Computed values

chalcopyrite copper gallium sulfide by r²SCAN -> calculated Kane energy at the minimum direct band gap 1.57 eV
TaNbC2 in R-3m, spin-orbit: if heavy by the bands' velocities (r2SCAN, with PBEsol's spin-orbit correction) -> plasma frequency ω_p (r²SCAN, with any spin-orbit correction) 7.24 eV
MgHgS2 in P-4m2, temperature: 300 by Boltzmann equation in PET-MAD, on a structure that the potential relaxed and DFT didn't -> relative weight of the Wigner coherence term in κ_lat at 300 K (BTE with an ML interatomic potential) 4.00 %, MLIP-BTE ratio of four-phonon to total scattering for heat-conducting modes at T = 300 K 29.0 %, thermal-conductivity-weighted median phonon mean free path at 300 K from the BTE with a machine-learning interatomic potential 9.6 nm, lattice contribution to the a-axis thermal conductivity at 300 K (MLFF + BTE) 3.09 W m-1 K-1, κ_lat along the b axis at 300 K from the phonon Boltzmann equation with a machine-learned potential 3.09 W m-1 K-1, MLIP-based BTE lattice thermal conductivity along c at 300 K 1.41 W m-1 K-1
MgInGaS4 in I-4 by r2SCAN+rVV10 -> rigidity modulus 21 GPa, tensile modulus 54 GPa
Hf3Nb2Ga3 in P63/mcm by r2SCAN, quasi-harmonic to first order -> average linear CTE at 300 K (r2SCAN) 7.3 ×10⁻⁶ K⁻¹, linear thermal expansivity α averaged from 300 K to 1000 K using the r2SCAN meta-GGA 7.6 ×10⁻⁶ K⁻¹, Grüneisen γ (300 K, r²SCAN) 1.46, (∂P/∂T)_V at 300 K (r2SCAN) 3.14 MPa/K
Cu2MgSnTe4 in I-42m by r²SCAN -> net magnetic moment μ 0.00 μB/atom
Fe5IrSi2 in R3m by GGA-PBEsol -> electrical resistivity due to phonon scattering at 300 K along the least resistive direction 14.12 uOhm cm, average transport spin polarization P (phonon scattering only) 79 %, magnitude of the mean phonon-limited current spin polarization 79 %, maximum spin polarization of the phonon-limited current over all directions 79 %
Rb4BaOF4 in I4/m by r²SCAN -> calculated density 2.95 g/cm^3, cohesion energy 3.81 eV per atom
HfNi2Si3 in I4/mmm by r²SCAN -> rigidity modulus 104 GPa, tensile modulus 261 GPa
Ca2Tl2N in P-3m1 by rev-vdW-DF2 -> net magnetic moment μ 0.00 μB/atom
gray As in R-3m by Meep, on r2SCAN+rVV10 -> extinction ratio of the wire grid at 248 nm 26.8 dB, wire-grid transmittance T at λ = 248 nm 53 %
wurtzite ZnTe in P63mc by r2SCAN+rVV10 -> formation enthalpy -0.53 eV per atom [expt.: ZnTe (F-43m): formation enthalpy -119.2 kJ/mol (experimental value from handbooks)]
Zn2SnGeP4 in I-4, (001) surface by r²SCAN -> surface formation energy 0.93 J/m^2
ordered Mg0.4Cd0.6Te0.2S0.8 in Cmc21, (530) face by r²SCAN -> surface formation energy 0.44 J/m^2
KTaWO6 in Ima2 by r²SCAN -> net magnetic moment μ 0.00 μB/atom
Ni2GaS3 in Cc by r²SCAN -> mean atomic volume 17.7 Å3/atom